Simulation summary

With HSEsol, we obtain for cubic InFeO3 (Pm-3m) a net magnetization of 0.90 Bohr magnetons per atom.
With rev-vdW-DF2, we obtain for trigonal Ge2Ga2S5 (P-3m1) a V/N of 19.3 Å3/atom.
Calculations on trigonal MgCd5S3Se3 (P3m1) (-0.5% biaxial strain in the (0001) plane) with GGA-PBE yield a V/N of 27.3 Å3/atom.
With GGA-PBE, we obtain for rhombohedral In2Al2O3S3 (R3) (at 15 GPa) a cell parameter a of 5.612 Å, a unit-cell edge length c of 14.59 Å, a theoretical density of 5.355 g/cm³, a mean distance to the closest neighbouring atom of 2.095 Å, a minimum first-shell distance around In of 2.291 Å and a distance from In to its farthest first-shell neighbor of 2.718 Å.
Calculations on orthorhombic VNbO4 (Pmma) (no spin) with HSE yield a computed band gap of 0.00 eV.
Calculations on Ga (Cmce) with r²SCAN yield a V/N of 19.4 Å3/atom. Experiment gives it a volume of 19.59 Å³/atom (diffraction).
Calculations on WMoS2Se2 (Pm) (+3% biaxial strain in the (001) plane, other dimensions held) with HSE06@PBE yield a computed minimum direct band gap of 1.296 eV. As measured, WMoS2Se2 (alloy, P63/mmc) has an optical gap of 1.74 eV (nanostructure, UV-Vis absorbance).
With LAK, we obtain for orthorhombic Zr3AlN (Cmcm) (-1.5% biaxial strain in the (001) plane) a computed band gap of 0.00 eV.